DFT results

HSEsol predicts that AgBaO₂ (space group Cmmm, No. 65) has a calculated band gap of 0.00 eV.

HISS predicts that a nanosheet of Sn₂CdPbS₄ (space group Pm, No. 6) (1-layer-thick film) has a calculated band gap of 0.98 eV.

PET-OMat-S (machine-learned potential) gives BiBa₃AsS₈ (space group P3m1, No. 156) an energy of formation of -0.94 eV per atom.

optB88-vdW gives the (100) surface of CaPt2Ga2 (space group I4/mmm) (4.1 Å film) (remark: doubtful) a density of states within about 0.2 eV of the Fermi level of 0.656 states/eV per atom.

PBEsol+DMFT predicts that a (110) slab of RuNaRb₂F₆ (space group Fm-3m, No. 225) (9.0 Å slab) has a largest lasting moment of a d shell in the paramagnet of 0.957 μB and a largest instantaneous moment of a d shell of 1.231 μB.

r2SCAN predicts that arsenic replacing silicon in PbPt₅Si (space group P4/mmm, No. 123) (sublattice concentration 1/4) has a lattice constant a of 4.007 Å, a lattice constant c of 7.238 Å, a mean distance from the doped site to its 8 nearest neighbours of 2.501 Å and a change in volume per atom of 0.922 %.

r2SCAN+SOC gives a (311) slab of Ag₃Te (space group Pm-3m, No. 221) (7.7 Å slab) an ionization potential of 5.28 eV.

HSE06 predicts that a (001) slab of AlCoLa (space group P2₁/c, No. 14) (10.1 Å slab) has a work function of 3.01 eV.

PBEsol gives NiRuLaAs₂ (space group P4/nmm, No. 129) a calculated band gap of 0.00 eV.

HSE06 gives WMoRb₂Br₁₂ (space group R-3m, No. 166) a largest spin moment on one atom of 0.973 μB.

HSE06 predicts that a (010) slab of Cd₄S₃Se (space group C2/m, No. 12) (9.6 Å slab) (remark: doubtful) has a calculated smallest direct gap of 0.338 eV.

LDA gives arsenic replacing selenium (site 1 of 2) in a sheet of In₂SSe₂ (sublattice concentration 1/8) (remark: doubtful) a calculated widest gap near the Fermi level of 0.597 eV.

HSE06 predicts that Au substituting for Ir in Ti2IrSi2 (space group P4/mbm) (1 in 8) has a substitution energy of 2.27 eV.

r2SCAN predicts that the (10-10) surface of MgLaZn (space group P-62m) (19.1 Å film) has a work function of 2.72 eV.

r2SCAN gives cobalt replacing scandium in rock-salt scandium monosulfide (space group Fm-3m, No. 225) (sublattice concentration 1/16) a density of states within about 0.4 eV of the Fermi level of 0.500 states/eV per atom.

PBEsol gives Na4HgP2 (space group R-3m) a volume of 25.9 Å³ per atom. As measured, Na4HgP2 (R-3m) has a volume of 26.32 Å³/atom (diffraction).

HSEsol gives a thin film exposing the (001) face of europium orthovanadate (≈11 Å thick, O → Se substitution at the outermost O sites) (remark: doubtful: the k-mesh, or the interpolation on it, may be too coarse) a net moment of 1.12 μB per atom.

HSE06 predicts that a (110) slab of PdRuP (space group F-43m, No. 216) (9.8 Å slab) has a work function of 4.81 eV.

r2SCAN predicts that Rh₂MnSi (space group I4/mmm, No. 139) has a calculated band gap of 0.00 eV.

LDA predicts that a (11-20) slab of Cu₂SrBaSi₂ (space group P-3m1, No. 164) (6.1 Å slab) has a work function of 2.58 eV.

SCAN+rVV10 gives CdI2 (space group R-3m) a calculated band gap of 2.70 eV. Experiment gives CdI2 (hexagonal) a band gap of 3.47 eV.

PBEsol gives germanium replacing gallium in GaNiPd (space group P4/nmm, No. 129) (sublattice concentration 1/8) a density of states within about 0.4 eV of the Fermi level of 0.625 states/eV per atom.

EAM (force field) gives Cu₄Au (space group I4/m, No. 87) a shear modulus (Hill average) of 49.11 GPa, a Young's modulus (Hill average) of 136.2 GPa, an elastic constant C11 of 251.1 GPa, an elastic constant C12 of 159.1 GPa, an elastic constant C13 of 186.5 GPa and an elastic constant C33 of 233.7 GPa.

HSE06 predicts that iron(III) sulfide (space group R-3c, No. 167) (remark: doubtful: it includes the strain energy of another functional's geometry) has an energy of formation of -0.10 eV per atom.

HSE06 predicts that Pd₄SrSi₄ (space group I4/m, No. 87) has a calculated band gap of 0.00 eV.

PET-MAD-S 1.6 (machine-learned potential) gives Al₂Te₂Se (space group I4₁md, No. 109) an elastic constant C11 of 58.34 GPa, an elastic constant C12 of 14.31 GPa, an elastic constant C13 of 6.85 GPa, an elastic constant C33 of 36.45 GPa, an elastic constant C44 of 13.57 GPa and a highest zone-centre vibration of the computed cell of 420.9 cm⁻¹.

HSE06 predicts that Al₃InAs₃Sb (space group R3m, No. 160) has a calculated band gap of 1.24 eV.

HSE06 gives neutral antisite tellurium on the tin sublattice in SnGeSeTe (space group Pm, No. 6) (32-atom supercell, elemental reference states) (remark: doubtful: it includes the strain energy of another functional's geometry) a defect formation energy of 1.78 eV.

r2SCAN gives a thin film exposing the (110) face of BiAgMg (≈12 Å thick, Ag → Hg substitution at the outermost Ag sites) a density of states within about 0.2 eV of the Fermi level of 0.412 states/eV per atom.

vdW-DF3-opt1 predicts that a (001) slab of ZrMg (space group P4/nmm, No. 129) (9.5 Å slab) has a work function of 3.53 eV.

HSE06 gives a (110) slab of AgNaC₂ (space group P4/mmm, No. 123) (7.9 Å slab) a calculated band gap of 2.96 eV.

PET-OMAD-S (machine-learned potential) predicts that neutral antisite copper on the lanthanum sublattice in Al₄CuIr₃La₂ (space group C222, No. 21) (30-atom supercell, elemental reference states) has a defect formation energy of 3.15 eV.